PET-OMAD-S (machine-learned potential) gives LiMg₁₄SbO₁₆ in P4/mmm, #123 (biaxially strained by +1.5% in the (110) plane) a volume of 10.1 Å³/atom. r2SCAN meta-GGA predicts that Ru₂Co₂NiSi₁₀ in R3m, #160 (biaxially strained by +2% in the (0001) plane) has a density of states within about 0.4 eV of the Fermi level of 0.349 states/eV per atom, an energy relative to the unstrained cell of 10.37 meV/atom and a mean in-plane stress, positive in tension of 5.684 GPa. GGA-PBEsol predicts that ScAuGe in P6₃mc, #186 (biaxially strained by +1% in the (112̄0) plane) has a calculated band gap of 0.00 eV. GGA-PBE predicts that NbW₃CN₃ in Cm, #8 (biaxially strained by -3% in the (001) plane) has a lattice constant a of 5.553 Å, a lattice constant b of 5.648 Å, a lattice constant c of 5.839 Å, a density of 14.38 g/cm³, a mean distance to the nearest neighbour of 2.154 Å and a shortest distance from Nb to its first shell of neighbours of 2.159 Å. PET-OMat-S (machine-learned potential) predicts that Sr₃Hf₃Al₂C₂ in P4̄m2, #115 has a lowest optical phonon at the zone centre (negative if imaginary) of -286.2 cm⁻¹. GGA-PBEsol gives B27 TiSi (at a pressure of 2.5 GPa) a lattice constant a of 6.412 Å, a lattice constant b of 3.606 Å, a lattice constant c of 4.941 Å, a density of 4.416 g/cm³, a mean distance to the nearest neighbour of 2.456 Å and a shortest distance from Si to its first shell of neighbours of 2.380 Å. In the lab, TiSi (Pnma) shows a = 6.55, b = 3.64, c = 4.99 Å (published cell of synthetic TiSi, on the paper's own axes). In the lab, TiSi (Pnma) at ambient pressure shows a density of 4.21 g/cm³ (X-ray). GGA-PBEsol gives FePd in P6̄m2, #187 a volume of 13.2 Å³/atom. AM05 predicts that LiTaO₃ in R3̄c, #167 has a volume of 10.7 Å³/atom. Experiment gives LiTaO3 (R3c) a volume of 10.57 Å³/atom (293 K, diffraction). GGA-PBEsol gives GeSi₂O₆ in C2, #5 (remark: doubtful) a hole mass (harmonic mean over directions) of 3.417 m_e. GGA-PBE gives a freestanding sheet of MoSe₂ (remark: without LO-TO splitting) a highest zone-center phonon of 337 cm-1. SevenNet-0 (machine-learned potential) gives Mo₆Al₇ in R3̄m, #166 (remark: without LO-TO splitting) a highest zone-center phonon of 493 cm-1. r2SCAN+rVV10 gives B6P5N in Cm (+1.5% shear strain between [100] and [010]) (remark: doubtful) an electron effective mass of 0.38 m_e.